Within r2SCAN meta-GGA, NaGaP (space group P-3m1) is found to have a heat of formation of -0.4 eV atom⁻¹.
Within r2SCAN+DMFT at 600 K with a fixed double counting, Fe5Al4 (space group I4/mmm) is found to have a percentage of magnetic-ion-derived states at the poorer edge of the DMFT gap Eg, reported as 0 if Eg is zero or set by a wide band of 0.00 %.
Within r2SCAN meta-GGA, the (110) facet of tetragonal TiAlN2 (space group P4/mmm, #123) is found to have a work function φ of 2.4 eV.
hexagonal Rh2Ni3La (space group P6/mmm, #191) was studied in r2SCAN meta-GGA, where its net magnetization equals 0.5 μB/atom.
monoclinic Bi3AcS6 (space group P21/m, #11) was studied in r2SCAN+rVV10, where its modulus of rigidity equals 21 GPa and its Young's modulus of elasticity equals 54 GPa.
pilsenite (Bi4Te3) was studied in optB88-vdW, where its atomic volume equals 36 Å³/atom. Experiment gives it a volume of 34.22 Å³/atom (diffraction).
tetragonal Nb3P2 (space group P4/m, #83) was studied in r2SCAN meta-GGA, where its calculated bandgap equals 0.0 eV.
orthorhombic SnMnSrS4 (space group Fdd2, #43) was studied in PBEsol+DMFT at 600 K, paramagnetic, where its maximum instantaneous local moment along a single axis (DMFT) equals 4.79 Bohr magnetons, its largest long-time local moment (z component, paramagnetic DMFT) equals 4.76 Bohr magnetons and its paramagnetic DFT+DMFT gap equals 2.42 eV.
monoclinic MgSrF4 (space group C2/c, #15) was studied in HSE06 hybrid DFT, where its calculated bandgap equals 8.9 eV.
The (10-1) facet of monoclinic Ga2CaLi3 (space group C2/m, #12) was studied in r2SCAN meta-GGA, where its surface energy equals 0.6 J/m^2.
Within r2SCAN meta-GGA, the (211) surface of ZrNi4As2 (space group P42/mnm) is found to have a work function φ of 4.5 eV.
rhombohedral Ca3SiO5 was studied in r2SCAN meta-GGA, where its net magnetization equals 0.0 μB/atom.
cubic Y6LiS8 (space group Fm-3m, #225) was studied in r2SCAN meta-GGA, where its mass density equals 4.00 g/cc, its energy above the convex hull of competing phases equals 14 meV per atom, its cohesive energy Ec equals 5.62 eV atom⁻¹ and its DOS at the Fermi level equals 0.17 per eV per atom.
hexagonal Al5Co2 (space group P63/mmc, #194) was studied in DFT (PBEsol), where its mass density equals 4.45 g/cc, its energy above the convex hull of competing phases equals -25 meV per atom and its DOS at the Fermi level equals 0.13 per eV per atom. As measured, Al5Co2 (P63/mmc) has a density of 4.329 g/cm³ (X-ray).
trigonal MgCa2SrSi2O8 (space group P-3, #147) was studied in the RPA on formation and cohesion (on r2SCAN's orbitals), where its atomisation energy per atom within the random phase approximation (RPA) equals 5.77 eV atom⁻¹ and its RPA energy of formation ΔEf equals -3.30 eV atom⁻¹.
Within r2SCAN meta-GGA, Sr2Cu6P5 (space group I4/mmm) is found to have an incompressibility of 99 GPa.
Within r2SCAN+rVV10, the (0001) facet of rhombohedral Cu3K3As2 (space group R-3m, #166) (remark: may be polar) is found to have a surface energy of 0.5 J/m^2.
Within r2SCANh, thortveitite-type In2Ge2O7 (space group C2/m, #12) is found to have a calculated min. direct gap of 3.72 eV, a mass density of 5.72 g/cc and an energy above the convex hull of competing phases of -9 meV per atom. In the lab, it shows a band gap of 4.43 eV.
Within r2SCAN meta-GGA, tetragonal Al2Hf (space group I41/amd, #141) is found to have an atomic volume of 17 Å³/atom.
Within r2SCAN meta-GGA, TiCo7 (space group Fm-3m) is found to have an atomic volume of 11 Å³/atom.
Within r2SCAN meta-GGA, cubic Cu2Te (space group Fm-3m, #225) is found to have an atomic volume of 19 Å³/atom.
Within a learned potential, Reuss's bound at 300 K, on a structure that the potential relaxed and DFT didn't, zinc-blende AlAs is found to have a Reuss bulk modulus at 300 K from a machine-learning interatomic potential of 78.3 GPa. Experiment gives it a bulk modulus of 74 GPa (zincblende).
tetragonal CaLi2SiSe4 (space group I-42m, #121) was studied in derived from diffusion Monte Carlo on cohesion (with LDA's fixed nodes) and from the RPA on formation and cohesion (on r2SCAN's orbitals), where its RPA underestimate of E_coh equals 0.25 eV atom⁻¹.
Within r2SCAN meta-GGA, trigonal Mg2SrSb2 (space group P-3m1, #164) is found to have a net magnetization of 0.0 μB/atom.
Within r2SCAN meta-GGA, rhombohedral AlGaAsP (space group R3m, #160) is found to have an atomic volume of 22 Å³/atom.
Within HSE06 hybrid DFT, Ba2ZnSe3 (space group Pnma) is found to have a calculated bandgap of 2.6 eV.
Within r2SCAN meta-GGA, the (001) facet of BaSi2-type BaGe2 is found to have a valence band maximum below the vacuum level of 3.2 eV.
Within G0W0@HSE06, hexagonal V3Zn2O8 (space group P63mc, #186) is found to have a G0W0/HSE06 lowest spin-allowed direct bandgap of 2.56 eV, a CBM exchange splitting (G0W0, HSE06 starting point) of 0.35 eV, a G0W0 quasiparticle band gap with an HSE06 starting point of 2.54 eV and an energy separation between spin-up and spin-down valence band maxima from one-shot GW on HSE06 of 1.42 eV.
Within r2SCAN+U, hexagonal La2O3 is found to have an atomic volume of 16 Å³/atom. In the lab, La2O3 (Ia-3) shows a volume of 18.62 Å³/atom (diffraction).
Within r2SCAN meta-GGA, cubic AlCo2Si (space group Fm-3m, #225) is found to have a mass density of 6.65 g/cc, an energy above the convex hull of competing phases of -3 meV per atom, a cohesive energy Ec of 4.95 eV atom⁻¹ and a DOS at the Fermi level of 0.25 per eV per atom.
Within r2SCAN+U+rVV10, hexagonal CoBaSiO4 (space group P63, #173) is found to have an incompressibility of 78 GPa.
Within r2SCAN+rVV10, In2BiSb (space group I-42d) is found to have a mass density of 6.42 g/cc, an energy above the convex hull of competing phases of 2 meV per atom, a cohesive energy Ec of 2.78 eV atom⁻¹ and a DOS at the Fermi level of 0.00 per eV per atom.